Mo$_{15}$O$_{48}$SY$_{16}$ (space group P1) by r2SCAN+U → energy of formation -2.90 eV/atom
Li$_5$Ni$_9$P$_7$ (space group P$\bar{6}$) by DFT-r2SCAN → density 5.16 g/cm³, energy above competing phases -6 meV/atom, cohesive energy 4.18 eV/atom, states at Fermi level 0.32 per eV per atom
PbFCl-type lanthanum fluoride sulfide by DFT-HSE06 → computed band gap 2.39 eV; vs lab value: band gap = 2.71 eV (powder, diffuse reflectance)
BaLi$_2$SiTe$_4$ (space group I$\bar{4}$2m) by HSE06+D3 → volume 29.2 Å³/atom
GeNa$_2$O$_4$Zn (space group Pc), (010) facet by DFT-r2SCAN → surface energy 0.64 J/m2
InIr$_2$La$_2$ (space group C2/c) by DFT-r2SCAN → density 10.82 g/cm³, energy above competing phases 0 meV/atom, cohesive energy 5.69 eV/atom, states at Fermi level 0.58 per eV per atom
Hf$_3$Os (space group Immm), (011) facet by DFT-r2SCAN → surface energy 2.06 J/m2
rubidium lead triiodide (RbPbI$_3$) (space group Pnma) by r2SCAN+rVV10 → hole self-trapping energy 0.187 eV, depth of the self-trapped hole's level 1.06 eV
CeGa$_2$Pd$_2$ (space group P4/nmm) by DFT-r2SCAN → density 8.50 g/cm³, energy above competing phases -7 meV/atom, cohesive energy 4.40 eV/atom, states at Fermi level 0.68 per eV per atom
InAl2P3 (space group Cc), interstitial O by r2SCAN, against HSE06's band edges → defect's acceptor level, above the valence-band top 1.67 eV, defect's deepest level, from the nearer band edge 0.65 eV
CaCu2O4 (space group I41/a) by DFT-HSE06 → computed least direct gap 2.31 eV
Ba$_9$O$_{24}$Si$_6$Y$_2$ (space group R$\bar{3}$), (10$\bar{1}$1) facet by DFT-r2SCAN → surface energy 0.90 J/m2
Ba3Zn6Si4TeO20 (space group C2/m) by r2SCAN+U, scaled to measurement → energy of Mn²⁺'s emission from r2SCAN+U 1.52 eV
Ga$_3$LaMg (space group I$\bar{4}$m2), nonmagnetic calculation by r2SCAN+rVV10 → volume 20.9 Å³/atom
GeSY$_2$ (space group R$\bar{3}$m) by DFT-r2SCAN → bulk modulus 75 GPa
Cu$_2$SnTe$_3$ (space group Imm2) by r2SCAN+rVV10 → volume 28.2 Å³/atom